DFT (PBEsol) gives Pb2AsTaO6 (Amm2) (+2% uniaxial strain along [001]) a unit cell dimension a of 8.117 Å, a b of 5.773 Å, a length of lattice vector c of 6.318 Å, a calculated density of 8.596 g/cm³, a nearest-neighbor distance averaged over all atoms of 1.956 Å and a shortest As–neighbor distance in the first coordination shell of 1.793 Å.

LAK gives trigonal CdZnSSe (#156) an E_f of -0.88 eV per atom.

PBEsol+D3(BJ) predicts that monoclinic SiGe5N8 (#6) (+3% biaxial (001) strain at constant perpendicular cell length) has a calculated band-gap energy of 1.76 eV.

r2SCAN+D3(BJ) predicts that tetragonal SrSbSe2F (#129) ((001)-plane biaxial strain: +1.2%) has a strain energy Es of 0.896 meV per atom and a ⟨σ∥⟩ (tension positive) of 1.394 GPa.

DFT (PBE) predicts that tetragonal La2FeScO6 (#123) (at 5 gigapascals) has a near-Fermi-level density of states (DOS, window half-width ≈ 0.2 eV) of 0.407 states/eV per atom and a spin polarization near EF of -77.81 %.

DFT (PBE) predicts that a two-dimensional (2D) nanosheet of Nb2MoReSeS7 has a near-Fermi-level density of states (DOS, window half-width ≈ 0.2 eV) of 0.339 states/eV per atom.

MACE-MPA-0 (machine-learned potential) predicts that tetragonal Cd2InAsO2 (#139) has a stiffness matrix element C11 of -435.5 GPa, a stiffness matrix element C12 of 657.3 GPa, a stiffness matrix element C13 of 73.10 GPa, a stiffness matrix element C33 of 127.9 GPa and a stiffness matrix element C44 of 2.79 GPa.

PET-OMat-S (machine-learned potential) gives tetragonal Ba2TiTaO6 (#123) ((100)-plane biaxial strain: -2%) a strain energy Es of 11.88 meV per atom and a ⟨σ∥⟩ (tension positive) of -7.232 GPa.

DFT (PBE) gives tetragonal FeCo6Pt (#123) a net magnetization of 1.60 μB per atom.

DFT (r2SCAN) predicts that α2-Ti3Ga (uniaxial strain ∥ [11-20]: -1.5%) has an average lateral strain of 0.475 %.

PBE+D4 gives rhombohedral KLi6BiO6 (#166) (uniaxial strain ∥ [1-100]: +1%) an average electron effective mass of 0.49 m0.

DFT (PBEsol) predicts that orthorhombic Mn3Co2NiPb6 (#65) has a calculated density of 11.69 g/cm³, a nearest-neighbor distance averaged over all atoms of 2.677 Å, a unit cell dimension a of 5.443 Å, a b of 9.286 Å, a length of lattice vector c of 8.904 Å and a mean bond length between the Pb site and its 6 nearest neighbours of 2.713 Å.

DFT (PBE) predicts that orthorhombic CaBiI (#69) (at 2 gigapascals) has a unit cell dimension a of 6.922 Å, a b of 9.596 Å, a length of lattice vector c of 11.71 Å, a calculated density of 6.423 g/cm³, a nearest-neighbor distance averaged over all atoms of 3.123 Å and a shortest Bi–neighbor distance in the first coordination shell of 3.110 Å.

DFT (PBE) predicts that hexagonal TaNb2C3 (#187) (constrained to the TaNb2N3 lattice) has a stiffness matrix element C33 of 797.8 GPa and a stiffness matrix element C44 of 72.57 GPa.

PBE0@PBE gives tetragonal BaAl2ZrO6 (#123) a calculated band-gap energy of 4.29 eV.

MACE-MPA-0 (machine-learned potential) predicts that monoclinic In2GaAlO6 (#8) has an average volume per atom of 12.5 Å3/atom.

PET-OMat-S (machine-learned potential) gives MoPt2Si3 (Pmc21) an E_f of -0.60 eV per atom.

r2SCAN+rVV10 gives orthorhombic Pb3ZrSn2O9 (#25) an E_f of -2.01 eV per atom.

DFT (PBE) predicts that monoclinic GeSi2 (#8) (uniaxial strain ∥ [010]: -0.8%) has a direction-averaged hole mass mh (harmonic mean) of 0.249 m0, a strain energy Es of 0.659 meV per atom and a stress along the uniaxial loading direction (positive for tension) of -1.098 GPa.

r2SCAN+rVV10 gives monoclinic VTaNbC3 (#8) a near-Fermi-level density of states (DOS, window half-width ≈ 0.4 eV) of 0.420 states/eV per atom.

DFT (r2SCAN) gives orthorhombic Ba2ScTaO6 (#25) a calculated band-gap energy of 1.74 eV. In the lab, Ba2ScTaO6 (Fm-3m) shows a band gap of 4.66 eV (powder, diffuse reflectance).

DFT (PBE) predicts that monoclinic HfSiGe2 (#6) (remark: doubtful: the cell's symmetry or starting geometry may have kept it from a lower structure) has an E_f of 0.08 eV per atom.

DFT (PBE) gives cubic KNaZn2F6 (#225) (at 12 gigapascals) a lowest optical-branch frequency at the BZ center (negative for an imaginary mode) of -140.0 cm-1.

DFT (LDA) predicts that monoclinic Mg3ZnO4 (#8) has an average volume per atom of 10.9 Å3/atom.